r²SCAN+rVV10 with HSE06 band edges run on KMgF3(100) [Pm-3m] on top of LaCuOSe(102) [P4/nmm] finished: Ev(KMgF3) - Ev(LaCuOSe) = -5.07 eV, Ec(KMgF3) - Ec(LaCuOSe) = 2.10 eV
r²SCANh run on CsRbK2Ge9 [I4mm] finished: calculated Eg = 1.96 eV
r²SCAN+rVV10 run on MgBr2(0001) [P-3m1] on PbBr2(001) [Pnma] finished: work of separation = 0.164 J/m2, minimum distance across the interface d_min = 3.41 Å, interfacial dipole energy = -0.0301 eV
r²SCAN+rVV10 run on InSb(110) [F-43m] on BAs(110) [F-43m] finished: work of separation = 0.983 J/m2, minimum distance across the interface d_min = 2.34 Å, interfacial dipole energy = -0.670 eV
HSE run on strontium zinc oxide [Pnma] finished: calculated minimum direct energy gap = 3.85 eV; vs measured: SrZnO2 (Pnma): band gap 3.95 eV (nanostructure, optical absorption edge)
r²SCAN+rVV10 run on W(110)/Al2O3(01−12) (corundum structure) (remark: this method failed a lab check: a work of adhesion's change between two substrates) finished: work of separation = 2.10 J/m2, work of adhesion Wad (at most 2γ_metal) = 2.10 J/m2, equilibrium wetting angle θeq = 118 °
r²SCAN+rVV10 with HSE06 band edges run on NaBr(110) [Fm-3m] on top of Bi12SiO20(110) [I23] finished: Ev(NaBr) - Ev(Bi12SiO20) = -0.0995 eV, Ec(NaBr) - Ec(Bi12SiO20) = 1.87 eV
r²SCAN run on Ti2NbC3 [Pnma] finished: calculated Eg = 0.00 eV
r²SCAN+rVV10 run on Fm-3m Yb(100) on Fm-3m CaS(100) finished: minimum distance across the interface d_min = 2.96 Å, interfacial dipole energy = 0.418 eV
r²SCAN+rVV10 with HSE06 band edges run on Pm-3m TiTc(111) on F-43m ZnS(111)A, fit 2 (remark: this method failed a lab check: a barrier's change between two metals on one substrate) finished: Ec − EF at the interface = 0.932 eV, EF − Ev at the interface = 2.47 eV
r²SCAN with HSE06 band edges run on PtRu gate on amorphous HfSiO4 (remark: a learned potential made the glass; doubtful) finished: EF − Ev at the interface = 3.63 eV
r²SCAN run on stage-1 LiC6 finished: net magnetization = 0.00 μB per atom
r²SCAN+rVV10 with HSE06 band edges run on I4/mmm In(001) on Fm-3m Li3Sb(100), fit 2 (remark: this method failed a lab check: a barrier's change between two metals on one substrate) finished: Ec − EF at the interface = 0.825 eV, EF − Ev at the interface = 0.204 eV
r²SCAN+rVV10 run on PbTiO3(100) [P4mm] on Sr3Sn2O7(100) [Cmcm] finished: work of separation = 2.93 J/m2, minimum distance across the interface d_min = 1.91 Å, interfacial dipole energy = 1.88 eV
r²SCAN run on PbHg3CdZn4Sn3O16(1-10) slab [P1] finished: E_surf = 0.90 J/m2
r²SCAN+rVV10 with HSE06 band edges run on CdS(0001)A [P63mc] on top of MgI2(0001) [P-3m1] finished: Ev(CdS) - Ev(MgI2) = 1.11 eV, Ec(CdS) - Ec(MgI2) = -0.835 eV